Computed values

| Formula | Symmetry | System | Method | Remark | Result | expt. |
|---|---|---|---|---|---|---|
| SmEr3S6 | P2_1/m, No. 11 | - | r2SCAN | - | density 6.12 g cm⁻³; decomposition energy ΔEd (compound minus competing phases) -10 meV atom⁻¹ | - |
| silver hexafluorotantalate | Ccce, No. 68 | - | a learned potential, harmonic, on a structure that the potential relaxed and DFT didn't | - | minimum optical mode frequency at Γ from a machine-learning force field (MLFF, imaginary modes negative) 29 cm⁻¹; ω_max(Γ) (MLIP, no LO-TO splitting) 715 cm⁻¹; phonon ω_min over cell-doubling q (ML potential, < 0 if imaginary) -14 cm⁻¹; most negative phonon frequency (MLIP, 0 if no imaginary modes) -14 cm⁻¹; highest phonon wavenumber calculated with a machine-learning force field 715 cm⁻¹ | - |
| Cs3Rb2AgP2 | P6_3/mmc, No. 194 | - | HSE06 | - | computed minimum direct band gap 1.26 eV; computed band-gap energy (incl. SOC) 0.88 eV | - |
| Ti2MoBe | P4/mmm | (110) surface | r2SCAN | - | WF 4.51 eV | - |
| Na2CdO2 | I4/mmm, No. 139 | - | r2SCAN | - | magnetic moment 0.00 Bohr magnetons per atom | - |
| Na2CaCu2Si2Se6 | C2, No. 5 | - | HSE06 | - | computed energy gap 2.98 eV | - |
| HfTaB3(111) | Cmcm, No. 63 | - | r2SCAN | - | WF 4.03 eV | - |
| Ba6V12O35(O2) | P1 | - | G0W0 with spin-orbit coupling | - | computed energy gap 5.05 eV | - |
| NbCu2Au15In2(10-1) | C2/m, No. 12 | - | r2SCAN | - | surface energy γ 0.96 J/m2 | - |
| CsBiTe2(11-21) | P-3m1, No. 164 | - | r2SCAN+rVV10 | - | surface energy γ 0.34 J/m2 | - |
| GaCrSiO5 | Pnma | - | r2SCAN | - | maximum local magnetic moment 2.39 μ_B; Js 0.00 T; energy gain of the FM state over the most stable alternative spin configuration -8 meV per magnetic atom | - |
| CaVO(PO4) | C2/c, No. 15 | - | r2SCAN+U | the magnetic order is undecided | magnetic moment 0.00 Bohr magnetons per atom | - |
| Ge4Se9 | Pca2_1, No. 29 | - | HSE06+D3 | - | volume 27.4 Å³ per atom | volume 28.94 Å³/atom (291 K, diffraction) |
| Si4B4O7N4H2 | C2, No. 5 | - | r2SCAN | - | modulus of elasticity in shear 32 GPa; elastic modulus 80 GPa | - |
| ZrNbSi | I4/mmm | - | r2SCAN | - | density 6.48 g cm⁻³; crystal binding energy relative to isolated atoms 6.40 eV/atom; density of states at the Fermi energy 0.452 per eV per atom | - |
| ZnGa2GeAs4 | I-4 | compare: mixture | LDA | - | LDA equilibrium volume 21.85 Å³ per atom; LDA formation energy -0.221 eV/atom | - |
| Na3Ga(PO4)2 | P-1, No. 2 | - | r2SCAN | - | density 3.22 g cm⁻³; decomposition energy ΔEd (compound minus competing phases) -8 meV atom⁻¹; crystal binding energy relative to isolated atoms 4.93 eV/atom | - |
| Tl2WO4 | C2/m | - | r2SCAN+rVV10 | - | volume 18.9 Å³ per atom | - |
| KPt2 | Fd-3m | - | r2SCAN | - | volume 19.4 Å³ per atom | - |
| D019 WIr3 | P63/mmc | - | r2SCAN | - | volume 14.4 Å³ per atom | volume 14.35 Å³/atom (diffraction) |
| FeNiPt2(110) | P4/mmm, No. 123 | - | r2SCAN | - | surface energy γ 2.32 J/m2 | - |
| Li3InGeSe5 | Pna2_1, No. 33 | - | r2SCAN | - | density 4.02 g cm⁻³; decomposition energy ΔEd (compound minus competing phases) -2 meV atom⁻¹; crystal binding energy relative to isolated atoms 3.33 eV/atom | - |
| TeSe5 | C2, No. 5 | - | r2SCAN+rVV10 | - | volume 27.9 Å³ per atom | - |
| calcium difluoride | P-62m, No. 189 | - | HSE06 | - | computed minimum direct band gap 9.42 eV | CaF2 (Fm-3m): smallest direct gap 12.1 eV (far-UV reflectance) |
| Nb6O(20-1) | C2/m, No. 12 | - | PBEsol | - | surface energy γ 2.41 J/m2 | - |
| Ga2SeS | P63mc | - | r2SCAN | - | formation energy -0.72 eV/atom | - |
| gallium monoselenide | P-3m1, No. 164 | - | r2SCAN+rVV10 | - | formation energy -0.67 eV/atom | GaSe (P-6m2): formation enthalpy -159 kJ/mol, or -0.824 eV/atom (298 K) |
| Cu3O4(130) | Cmmm, No. 65 | - | r2SCAN+U+rVV10 | - | surface energy γ 0.80 J/m2 | - |
| V3Ag | P4/nmm, No. 129 | - | r2SCAN | - | computed energy gap 0.00 eV | - |
| Tl6Cd2Br3Cl7 | Cm, No. 8 | - | r2SCAN+rVV10 | - | bulk modulus 20 GPa | - |
| Pd6B | C2/c | - | r2SCAN | - | modulus of elasticity in shear 42 GPa; elastic modulus 116 GPa | - |
| Sr2Ni2ScO4Cl2F | Cmcm, No. 63 | - | r2SCAN+rVV10 | - | formation energy -2.75 eV/atom | - |